AM05 predicts that Li5HCl4 [I4/mmm] (+2% uniaxial deformation along [110]) has a theoretical smallest direct gap of 4.602 eV.

r2SCAN+D3(BJ) predicts that C20H28S4 [P-1] (remark: doubtful: the cell isn't fully relaxed) has a theoretical smallest direct gap of 1.452 eV.

HSEsol predicts that C10H8Br2F2N2Pd [P-1] has a theoretical smallest direct gap of 3.765 eV.

r²SCAN gives HfZr2TiO8 [I4/mmm] a theoretical smallest direct gap of 2.100 eV.

PBEsol+D3 predicts that zinc-blende magnesium selenide [F-43m] (+3.38% shear, axes [001] and [110]) has a theoretical smallest direct gap of 2.593 eV. When unstrained MgSe (zinc blende, F-43m) is measured, the band gap is 4.05 eV (300 K).

r²SCAN gives ordered Sn0.2Ge0.8Se0.6Te0.4 [I4mm] (under biaxial strain of +1% in the (110) plane) a theoretical smallest direct gap of 0.536 eV.

HSE06 predicts that ordered Zn0.25Cd0.75S [P-43m] has a theoretical smallest direct gap of 2.344 eV.

HSE06@PBE gives cesium silver bismuth bromide (Cs2AgBiBr6) [Fm-3m] (under biaxial strain of +2% in the (111) plane) a theoretical smallest direct gap of 3.144 eV. When Cs2AgBiBr6 (Fm-3m) is measured, the smallest direct gap is 2.5 eV (film, optical absorption).

HSEsol gives strontium aluminate (SrAl2O4) [P21/m] a theoretical smallest direct gap of 6.309 eV. As measured, SrAl2O4 (P21) has a band gap of 6.5 eV.

HSE06 predicts that Hg2Cd4S3Se3 [P3m1] (pressure: 2 GPa) has a theoretical smallest direct gap of 1.035 eV.

HSE12s predicts that ordered GeSe0.25Te0.75 [Pm] (-1.6% uniaxial deformation along [100]) has a theoretical smallest direct gap of 0.630 eV.

TPSSh gives zinc telluride (ZnTe) [P6422] (pressure: 2 GPa) a theoretical smallest direct gap of 1.299 eV. As measured, ZnTe (F-43m) at ambient pressure has a band gap of 2.39 eV (2 K).

r²SCAN gives ordered BaSn0.25Ge0.75O3 [P1] (under biaxial strain of -2% in the (001) plane) a theoretical smallest direct gap of 3.514 eV.

sX-LDA gives LaZnPO [R-3m] a theoretical smallest direct gap of 1.739 eV. When LaZnPO (P4/nmm) is measured, the band gap is 1.5 eV (approximate).

DD-r2SCANH predicts that ordered PbHf0.5Ti0.5O3 [P4/mmm] has a theoretical smallest direct gap of 2.969 eV.

vdW-DF3-opt2 gives okayamalite (Ca2B2SiO7) (uniaxial strain ∥ [100]: +2%, transverse dimensions constant) a theoretical smallest direct gap of 5.784 eV.

r2SCAN+rVV10 predicts that C12H12N2S2 [P-1] (pressure: 3 GPa) has a theoretical smallest direct gap of 2.627 eV.

HSE06 predicts that ordered YSc0.5Al0.5N2 [Cmmm] has a theoretical smallest direct gap of 1.454 eV.

HSE06 gives Mg2LaTaO6 [R-3] (+2% uniaxial deformation along [11-20]) a theoretical smallest direct gap of 5.800 eV, an energy relative to the unstrained cell of 3.459 meV/atom and a uniaxial stress, positive in tension of 4.539 GPa.

HSE06 predicts that B5AlP5As [P3m1] (+1.5% uniaxial strain along [11-20]) (remark: doubtful) has a theoretical smallest direct gap of 1.820 eV.

rev-vdW-DF2 predicts that C6H14N8NiO2 [P21/c] (pressure: 4 GPa) has a theoretical smallest direct gap of 1.217 eV.

LDA predicts that ordered Sn2PbS0.5Te2.5 [P3m1] (+3% uniaxial deformation along [11-20]) has a theoretical smallest direct gap of 0.231 eV.

HSE06 gives Ba3SrTaNbO9 [P3m1] (+1% biaxial strain in the (0001) plane) a theoretical smallest direct gap of 4.707 eV, an energy relative to the unstrained cell of 1.460 meV/atom and a mean in-plane stress, positive in tension of 1.905 GPa.

PBEsol gives Sr3V2O8 [C2] (+0.8% biaxial strain in the (001) plane) a theoretical smallest direct gap of 3.760 eV. Experimentally, unstrained Sr3V2O8 (R-3m) has a band gap of 3.75 eV (powder, UV-vis diffuse reflectance).